Simulation summary

Q: What does r2SCAN+rVV10 give for ThPSe [P4/nmm]?
A: The modulus of elasticity in shear is 47 GPa and the modulus of elasticity is 121 GPa.

Task: estimate the DFT (r2SCAN) result for tetragonal Ba2RhTaO6 [P4/mmm, tetragonal].
Answer: modulus of elasticity in shear 109 GPa and modulus of elasticity 271 GPa

Q: What does VASP (PBE) with frozen cores give for W strained −1% glide, +1% normal?
A: The shear modulus μ is 148 GPa, the shear elastic constant C′ is 156 GPa and the τP is 1.14 GPa.

Task: estimate the DFT (r2SCAN) result for YWN3 [Cc].
Answer: modulus of elasticity in shear 83 GPa and modulus of elasticity 215 GPa

Q: What does DFT (r2SCAN) give for tetragonal ZrGaSb [P4/nmm, tetragonal]?
A: The modulus of elasticity in shear is 43 GPa and the modulus of elasticity is 112 GPa.

Q: What does DFT (r2SCAN) give for orthorhombic Ca2CeO4 [Pbam, orthorhombic]?
A: The modulus of elasticity in shear is 55 GPa and the modulus of elasticity is 143 GPa.

Q: What does DFT (r2SCAN) give for corundum-type gallia?
A: The modulus of elasticity in shear is 104 GPa and the modulus of elasticity is 271 GPa.
Measurements on Ga2O3 (R-3c) find a Young's modulus of 283.4 GPa (film, (0001) face, nanoindentation). Measurements on Ga2O3 (β, C2/m) find a shear modulus of 88 GPa (Voigt average from measured single-crystal stiffnesses).

Task: estimate the DFT (r2SCAN) result for orthorhombic MgBe2O3 [Cmc21, orthorhombic].
Answer: modulus of elasticity in shear 105 GPa and modulus of elasticity 265 GPa

Q: What does DFT (r2SCAN) give for monoclinic zirconium nitride fluoride [P21/c, monoclinic]?
A: The modulus of elasticity in shear is 66 GPa and the modulus of elasticity is 173 GPa.

Q: What does DFT (r2SCAN) give for WN [Pm-3m]?
A: The modulus of elasticity in shear is 245 GPa and the modulus of elasticity is 603 GPa.
When WN (phase not stated) is measured, the Young's modulus is 390 GPa (single crystal).

Q: What does DFT (r2SCAN) give for cubic CuGa2 [Fm-3m, cubic]?
A: The modulus of elasticity in shear is 35 GPa and the modulus of elasticity is 93 GPa.

Task: estimate the DFT (r2SCAN) result for hexagonal Ni3GaSb [P-6m2, hexagonal].
Answer: modulus of elasticity in shear 70 GPa and modulus of elasticity 182 GPa

Q: What does DFT (r2SCAN) give for monoclinic RhIrO3 [P21/c, monoclinic]?
A: The modulus of elasticity in shear is 119 GPa and the modulus of elasticity is 312 GPa.

Task: estimate the DFT (r2SCAN) result for rhombohedral samarium orthoaluminate [R-3c, rhombohedral].
Answer: modulus of elasticity in shear 130 GPa and modulus of elasticity 323 GPa
Experiment gives SmAlO3 (perovskite, Pnma) a shear modulus of 123 GPa (isotropic aggregate).

Q: What does DFT (r2SCAN) give for orthorhombic NaHgPO4 [Cmcm, orthorhombic]?
A: The modulus of elasticity in shear is 36 GPa and the modulus of elasticity is 93 GPa.

Task: estimate the DFT (r2SCAN) result for rhombohedral ScB6S4 [R-3, rhombohedral].
Answer: modulus of elasticity in shear 70 GPa and modulus of elasticity 172 GPa

Q: What does DFT (r2SCAN) give for orthorhombic Zr2Ga3Sn [Pmma, orthorhombic]?
A: The modulus of elasticity in shear is 54 GPa and the modulus of elasticity is 136 GPa.

Q: What does DFT (r2SCAN) give for ZrGa2Al [I4/mmm]?
A: The modulus of elasticity in shear is 77 GPa and the modulus of elasticity is 186 GPa.

Task: estimate the DFT (r2SCAN) result for orthorhombic HfZrGa3Bi [Cmcm, orthorhombic].
Answer: modulus of elasticity in shear 61 GPa and modulus of elasticity 152 GPa

Task: estimate the DFT (r2SCAN) result for tetragonal MgZnS2 [I-42d, tetragonal].
Answer: modulus of elasticity in shear 27 GPa and modulus of elasticity 71 GPa

Q: What does DFT (r2SCAN) give for cubic Co4P6N12S [I-43m, cubic]?
A: The modulus of elasticity in shear is 82 GPa and the modulus of elasticity is 211 GPa.

Q: What does DFT (r2SCAN) give for tetragonal SrBeO2 [I-42d, tetragonal]?
A: The modulus of elasticity in shear is 58 GPa and the modulus of elasticity is 151 GPa.

Q: What does DFT (r2SCAN) give for rhombohedral Ti2Fe3OsSi2 [R3m, rhombohedral]?
A: The modulus of elasticity in shear is 158 GPa and the modulus of elasticity is 394 GPa.

Q: What does DFT (r2SCAN) give for tetragonal ZrAlSb [P4/nmm, tetragonal]?
A: The modulus of elasticity in shear is 36 GPa and the modulus of elasticity is 96 GPa.

Task: estimate the DFT (r2SCAN) result for rhombohedral CaLa2TiO6 [R-3, rhombohedral].
Answer: modulus of elasticity in shear 51 GPa and modulus of elasticity 134 GPa

Task: estimate the DFT (r2SCAN) result for orthorhombic DyLuS3 [Pnma, orthorhombic].
Answer: modulus of elasticity in shear 49 GPa and modulus of elasticity 125 GPa

Q: What does DFT (r2SCAN) give for LaSi2P2N7 [Pmn21]?
A: The modulus of elasticity in shear is 82 GPa and the modulus of elasticity is 193 GPa.

Q: What does DFT (r2SCAN) give for tetragonal thorium oxide selenide [P4/nmm, tetragonal]?
A: The modulus of elasticity in shear is 64 GPa and the modulus of elasticity is 163 GPa.

Task: estimate the DFT (r2SCAN) result for antifluorite K2O [Fm-3m].
Answer: modulus of elasticity in shear 15 GPa and modulus of elasticity 39 GPa

Q: What does DFT (r2SCAN) give for rocksaline MgWN2?
A: The modulus of elasticity in shear is 214 GPa and the modulus of elasticity is 512 GPa.

Task: estimate the DFT (r2SCAN) result for rock salt strontium sulphide.
Answer: modulus of elasticity in shear 35 GPa and modulus of elasticity 86 GPa

Task: estimate the DFT (r2SCAN) result for hexagonal HfZrO2 [P-6, hexagonal].
Answer: modulus of elasticity in shear 132 GPa and modulus of elasticity 329 GPa